Simulation summary

At the r2SCAN level, SiGe (P6$_{3}$/mmc) shows a mean Fermi velocity ⟨v$_{F}$⟩ of 12.19 10⁵ m/s and a structural energy difference relative to the Imm2 form of 451.8 meV per atom.
At the PBE+D3(BJ) level, As$_{2}$Se$_{3}$ (C2/m) (+3% isotropic strain within the (100) plane) shows an atomic volume of 23.9 Å^3/atom. When unstrained As2Se3 (C2/m) is measured, the volume is 23.13 Å³/atom (diffraction).
According to PBEsol, Ga$_{4}$AlAs$_{4}$Sb (Imm2) (remark: doubtful: the gap is so narrow that the bands may be crossed or inverted) has a computed electronic band gap of 0.04 eV.
At the PET-OMat-S+D3(BJ) (machine-learned potential) level, Al2PAs (Cm) shows a lowest zone-center optical phonon frequency (negative if imaginary) of 69.83 cm⁻¹.
At the PBEsol level, Li$_{3}$TlTe$_{3}$ (Pm$\bar{3}$m) ((111)-plane biaxial strain: +1%, cell clamped out of plane) shows a DOS within ~0.2 eV of E$_{F}$ of 0.457 states/eV per atom.
At the PBEsol level, Ga$_{2}$AlN$_{3}$ (P3m1) (-0.5% isotropic strain within the (0001) plane) shows a lattice strain perpendicular to the (0001) planes of 0.252 %.
According to PBEsol, Ti$_{2}$ScBiO$_{6}$ (R3) has a formation energy from the elements of -2.67 eV atom⁻¹.
According to PET-OMat-S (machine-learned potential), Hf$_{3}$Zr$_{4}$N$_{7}$ (C2/m) (+2% isotropic strain within the (100) plane) has an atomic volume of 12.2 Å^3/atom.
At the PW91 level, marcasite-type FeSe$_{2}$ (Pnnm) shows a computed electronic band gap of 0.36 eV. As measured, FeSe2 (Pnnm) has a band gap of 0.9 eV.
At the PBE level, SnSi$_{3}$O$_{8}$ (Immm) (-3% isotropic strain within the (001) plane) shows an atomic volume of 8.7 Å^3/atom.
At the PBEsol level, AgIO$_{3}$ (P6$_{3}$) shows an atomic volume of 16.2 Å^3/atom. In experiments on AgIO3 (Pca21), the volume is 15.94 Å³/atom (diffraction).
At the PBEsol level, MgTe (P63mc) (+1% uniaxial strain along [11-20]) (remark: without LO-TO splitting) shows an ω$_{max}$(Γ) of 275 cm⁻¹.
At the PBE level, ReMoO$_{6}$ (P2$_{1}$/m) shows a min. Re–1NN distance of 1.805 angstrom and a longest Re–X distance (X = first-shell neighbor) of 2.018 angstrom.
According to optB88-vdW, NaTl-type LiIn has an atomic volume of 20.7 Å^3/atom. In experiments on it, the volume is 19.53 Å³/atom (diffraction).
At the PBEsol level, Sc2MgO4 (R3m) shows a ρ$_{calc}$ of 3.499 g/cm^3, an average distance from each atom to its closest neighbor of 2.015 angstrom, a unit cell dimension a of 3.383 angstrom, a lattice parameter c of 25.60 angstrom and an average distance from the Mg site to its 4 nearest neighbors of 1.998 angstrom.
According to PBEsol, antifluorite Rb$_{2}$O has a K$_{0}$ of 27 GPa.
At the LDA level, Ta$_{4}$AlGeC$_{2}$ (P$\bar{6}$m2) shows an atomic volume of 13.8 Å^3/atom.
According to PBEsol, Pd$_{2}$MnNiO$_{4}$ (P2/m) has a formation energy from the elements of -1.01 eV atom⁻¹.
According to PBEsol, calcite-type AlBO$_{3}$ (R$\bar{3}$c) has an average electron effective mass of 0.92 mₑ.
At the PET-OMat-S (machine-learned potential) level, LuH$_{2}$ (Fm$\bar{3}$m) (lattice parameters set to LaH$_{2}$ values) shows a modulus of rigidity (Hill average) of 29.39 GPa, a Hill-averaged Young's modulus of 57.67 GPa, a C$_{11}$ of 56.19 GPa, a C$_{12}$ of -0.31 GPa, a C$_{44}$ of 30.17 GPa and a ν$_{VRH}$ of -0.019.
At the PBE level, Co$_{4}$Cr$_{4}$Ge$_{7}$ (I4/mmm) shows a formation energy from the elements of -0.04 eV atom⁻¹.
At the SevenNet-0 (machine-learned potential) level, LuGa$_{3}$O$_{6}$ (Cm) shows a K$_{0}$ of 140 GPa.
At the MACE-MPA-0 (machine-learned potential) level, Sr$_{2}$YSbO$_{6}$ (I4/m) shows a lowest zone-center optical phonon frequency (negative if imaginary) of -87.88 cm⁻¹.
According to PET-OMAD-S (machine-learned potential), hexagonal-diamond Ge (P63/mmc) (+4.5% shear strain between [1-100] and [0001]) has a lowest zone-center optical phonon frequency (negative if imaginary) of 53.67 cm⁻¹.
At the PBE level, BiSbSe$_{3}$ (Immm) shows an atomic volume of 27.8 Å^3/atom.
According to PBE, a freestanding sheet of In$_{2}$TeSe (biaxially strained in plane by +2%) has a lowest zone-center optical phonon frequency (negative if imaginary) of 29.83 cm⁻¹.
At the LDA (VWN)+SOC level, NbAs$_{2}$ (I4/mmm) shows a DOS within ~0.2 eV of E$_{F}$ of 0.466 states/eV per atom.
According to MACE-MPA-0 (machine-learned potential), TaSbSe$_{5}$ (I4mm) (remark: without LO-TO splitting) has an ω$_{max}$(Γ) of 253 cm⁻¹.
At the r2SCAN level, Hf$_{3}$SnO$_{8}$ (P$\bar{4}$m2) (remark: doubtful: it includes the strain energy of another functional's geometry) shows a formation energy from the elements of -3.35 eV atom⁻¹.
At the PBE level, SnGeTe$_{2}$ (Pmn2$_{1}$) (-2.25% isotropic strain within the (010) plane) (remark: doubtful) shows a DOS within ~0.2 eV of E$_{F}$ of 0.059 states/eV per atom.
At the PBEsol level, cubic double perovskite Sr$_{2}$GaSbO$_{6}$ (+2% isotropic strain within the (110) plane) shows a computed electronic band gap of 0.70 eV. Experiment gives unstrained Sr2GaSbO6 (B-site ordered tetragonal double perovskite, I4/m) a band gap of 3.83 eV (powder, 300 K, diffuse reflectance).
At the PET-OMat-S (machine-learned potential) level, MnFeNi$_{2}$P$_{2}$ (Pmn2$_{1}$) (+2% isotropic strain within the (001) plane) shows an atomic volume of 11.4 Å^3/atom.